Simulation summary

| compound | space group | system | experiment | functional | remark | result |
|---|---|---|---|---|---|---|
| HfS | I4₁md | -2% (001) biaxial strain | - | r2SCAN | - | lattice constant a 3.330 Å; lattice parameter c 12.03 Å; ρ_calc 10.48 g/cm³; mean NN distance 2.567 Å; minimum first-shell coordination distance d_min of Hf 2.567 Å; longest Hf bond length in the first coordination shell 2.592 Å |
| MgZnSSe | R3m | +3% (101̄0) biaxial strain | - | r2SCAN | - | calculated band gap E_g 1.90 eV |
| baddeleyite-type HfO₂ | - | under uniaxial strain of +1% in the [001] direction | unstrained HfO2 (P21/c): volume = 11.53 Å³/atom (diffraction) | PBEsol | - | volume 11.3 Å³ per atom |
| VSe | P6₃/mmc | under uniaxial strain of -2% in the [0001] direction | unstrained VSe (P63/mmc): volume = 16.59 Å³/atom (diffraction) | PBEsol | not the ground state | volume 16.6 Å³ per atom |
| TaNbSiC3 | P3m1 | - | - | HSE06 | without LO-TO splitting | ω_max(Γ) 749 cm-1 |
| A15 V₃Ir | Pm3̄n | - | - | HISS | without LO-TO splitting | ω_max(Γ) 337 cm-1 |
| Mg₃Cd₂HgS₆ | P3m1 | - | - | PBEsol | doubtful | one-third of the trace of the high-frequency dielectric tensor 5.593; direction-averaged lattice contribution to the thermal conductivity at 300 K 4.843 W/(m·K); in-plane (⊥ c) lattice thermal conductivity at 300 K 6.467 W/(m·K); c-axis component of the lattice thermal conductivity tensor at 300 K 1.596 W/(m·K); lattice thermal conductivity (κ_xx + κ_yy + κ_zz)/3 at 300 K with one isotope per element 4.989 W/(m·K); orientationally averaged refractive index in the long-wavelength limit 2.365 |
| Rb2CaMgF6 | Fm-3m | - | - | PBEsol | - | lowest q = 0 optical phonon frequency ν_opt (minus sign if imaginary) 72.89 cm-1 |
| Zr₂WSi₆ | C222 | - | - | r2SCAN | - | lowest q = 0 optical phonon frequency ν_opt (minus sign if imaginary) 110.4 cm-1 |
| ZnAgRhH6 | F-43m | - | - | optB88-vdW | - | average electron effective mass 0.69 m_e |
| Cd2SnGeN4 | I-4 | - | - | B3LYP | - | c33 173.3 GPa; c44 95.80 GPa; ν_VRH 0.292; aggregate compressional wave velocity V_P 5.789 km s⁻¹; polycrystalline transverse sound velocity 3.140 km s⁻¹; Debye temperature from elastic constants 425.8 K |
| PtNi5 | Cmmm | - | - | HSE06 | - | volume 12.4 Å³ per atom |